Computed values

r²SCAN+rVV10 run on Cs2NaGdP2 [Ibam] finished: hole effective mass along the c axis = 0.66 m0, hole effective mass along a = 1.1 m0, effective hole mass parallel to b = 5.9 m0
DFT (r2SCAN) run on Rb2Ge4O7 [P-3m1] finished: hole effective mass in the ab plane = 4.3 m0, hole effective mass along the c axis = 2.6 m0
r²SCAN+U run on Zn2CoF6 [C2/c] finished: hole effective mass along the c axis = 31 m0
r²SCAN+rVV10 run on BPS4 [P222] finished: hole effective mass along a = 1.3 m0, effective hole mass parallel to b = 1.4 m0, hole effective mass along the c axis = 4.4 m0
r²SCAN+rVV10 run on K3SmAc2Te6 [C2/m] finished: hole mass 22° off [101] = 0.58 m0, effective hole mass parallel to b = 0.63 m0, hole mass 19° off [10−1] = 2.2 m0
r²SCAN+rVV10 run on C12H13Cl3N4O [P-1] finished: hole effective mass along a = 2.0 m0, effective hole mass along a direction 7 degrees from the crystallographic b axis = 42 m0
DFT (r2SCAN) run on Y2MgF8 [C2/m] finished: hole effective mass along the c axis = 3.3 m0, m_h* normal to the bc plane = 43 m0
DFT (r2SCAN) run on Li4NdTm3Se8 [R-3m] finished: hole effective mass in the ab plane = 1.8 m0, hole effective mass along the c axis = 0.36 m0
DFT (r2SCAN) run on RbScAs2O7 [P21/c] finished: effective mass of holes along c* = 3.0 m0, effective hole mass parallel to b = 8.6 m0, hole effective mass along a = 15 m0
r²SCAN+rVV10 run on AlGeBr5 [Cc] finished: hole mass 4° off [10−1] = 0.50 m0, hole mass 11° off [101] = 1.1 m0, effective hole mass parallel to b = 8.5 m0
DFT (r2SCAN) run on Mg2ZnAs2 [P3m1] finished: hole effective mass in the ab plane = 1.3 m0, hole effective mass along the c axis = 0.19 m0
r²SCAN+rVV10 run on KPHSe3 [C2/m] finished: hole effective mass along a = 0.57 m0, effective hole mass parallel to b = 0.62 m0, effective mass of holes along c* = 5.2 m0
DFT (r2SCAN) run on NaCu2NbS4 [Ama2] finished: hole effective mass along a = 0.86 m0, hole effective mass along the c axis = 4.2 m0, effective hole mass parallel to b = 8.1 m0
r²SCAN+rVV10 run on LiCuIn2Se4 [I-4] finished: hole effective mass in the ab plane = 0.99 m0, hole effective mass along the c axis = 1.2 m0
DFT (r2SCAN) run on Ca2Zn(BO3)2 [C2/m] finished: effective hole mass parallel to b = 0.66 m0, m_h* (11° from c*) = 3.7 m0, valence-band hole effective mass at an angle of 11° to a = 12 m0
r²SCAN+rVV10 run on GeSeS [P2_1/c] finished: m_h* (10° from c) = 0.70 m0, effective hole mass parallel to b = 1.1 m0, m_h at 10° to the (100) plane normal = 2.1 m0
DFT (r2SCAN) run on Han purple (BaCuSi2O6) [I4/mmm] finished: hole effective mass in the ab plane = 14 m0
DFT (r2SCAN) run on Rb2ReF6 [P-3m1] finished: hole effective mass in the ab plane = 21 m0
r²SCAN+rVV10 run on AsPO4 [Pnma] finished: effective hole mass parallel to b = 3.1 m0, hole effective mass along a = 3.5 m0, hole effective mass along the c axis = 9.3 m0
r²SCAN+rVV10 run on Cs2SnP2 [Ibam] finished: hole effective mass along the c axis = 0.86 m0, effective hole mass parallel to b = 1.2 m0, hole effective mass along a = 2.0 m0
r²SCAN+rVV10 run on GeS [P4/m] finished: hole effective mass in the ab plane = 2.1 m0, hole effective mass along the c axis = 2.7 m0 [experimental value: GeS (orthorhombic layered, Pnma): hole mass 2.44 m_e (along c, 77 K, ARPES)]
DFT (r2SCAN) run on NH4GaBP2O8(OH) [P2_1/c] finished: hole effective mass along the c axis = 1.4 m0
DFT (r2SCAN) run on Ra2PrNbO6 [C2/m] finished: m_h at 3° to the (100) plane normal = 3.5 m0, m_h* (3° from c) = 4.0 m0, effective hole mass parallel to b = 4.1 m0
DFT (r2SCAN) run on RbAs4F13 [I-4] finished: hole effective mass in the ab plane = 8.5 m0, hole effective mass along the c axis = 13 m0